Experimentally, ZrS2 (C6, P-3m1) has a band gap of 1.68 eV (indirect). At the HSE06@PBE level, zirconium disulphide in I41/amd, #141 shows a calculated energy gap of 1.41 eV.
At the GGA-PBEsol level, W2VSi6 in C2/m, #12 shows a calculated energy gap of 0.00 eV.
According to LDA (VWN), NaSbN2 in R-3m, #166 has a calculated energy gap of 1.61 eV.
As measured, SrHfO3 (cubic perovskite, Pm-3m) at ambient pressure has a band gap of 6.1 eV. At the WC level, cubic strontium hafnium oxide (at 4 gigapascals) shows a calculated energy gap of 3.73 eV.
At the HSE06@PBE level, HfZrI8 in P2, #3 shows a calculated energy gap of 2.88 eV.
At the GGA-PBE level, Cd2Ge2SSeTe2 in Pmm2, #25 shows a calculated energy gap of 0.00 eV.
At the PBE+rVV10L level, ZrTiSi2 in Pmn21, #31 (-3% [001] uniaxial strain) shows a calculated energy gap of 0.00 eV.
Measurements on AgBr (Fm-3m) at ambient pressure find a band gap of 2.5 eV (powder, UV-vis diffuse reflectance). At the GGA-PBE level, rock-salt silver monobromide (at 6 gigapascals) shows a calculated energy gap of 0.65 eV.
According to GGA-PBEsol, In4N3As in P3m1, #156 has a calculated energy gap of 0.00 eV.
Experimentally, unstrained SiC (phase not stated) has a band gap of 3.26 eV. According to PBE0@PBE, 14H-carborundum (under biaxial strain of -0.75% in the (10-10) plane) has a calculated energy gap of 3.33 eV.
Experimentally, Mo2S3Se (alloy, P63/mmc) has an optical gap of 1.79 eV (1 layer, photoluminescence). According to PBE+D3(BJ), Mo2S3Se in P-3m1, #164 has a calculated energy gap of 0.56 eV.
At the PBE0 level, Cd2GaTaP4 in Pmm2 (on the lattice of Cd2GaTaAs4) shows a calculated energy gap of 1.46 eV.